{"compound": "AgCuZnSiS4", "space_group": "I-4", "system": "(001) surface", "method": "r2SCAN+rVV10", "surface energy γ [J/m^2]": 0.62}
{"compound": "Ga4HLa4", "space_group": "#8", "method": "r2SCAN", "formation enthalpy [eV atom⁻¹]": -0.71}
{"compound": "HfHg4Ti2", "space_group": "#107", "method": "r2SCAN", "calculated bandgap energy [eV]": 0.00}
{"compound": "Ga2Ge3MgNi8Zn10", "space_group": "#8", "method": "RPBE", "remark": "+0.18 eV on another face", "RPBE ΔE_ads(*O) [eV]": -0.45}
{"compound": "B6O12W", "space_group": "#148", "method": "PBEsol", "formation enthalpy [eV atom⁻¹]": -2.33}
{"compound": "B6GaGe2Ni20", "space_group": "#225", "method": "r2SCAN", "magnetization M [μB per atom]": 0.00}
{"compound": "InNaTe2", "space_group": "#140", "method": "r2SCAN", "atomic volume [Å^3/atom]": 31.8, "observed": "volume = 31.53 Å³/atom (diffraction)"}
{"compound": "AgMo3O10", "space_group": "P-4m2", "method": "r2SCAN+U", "formation enthalpy [eV atom⁻¹]": -1.54}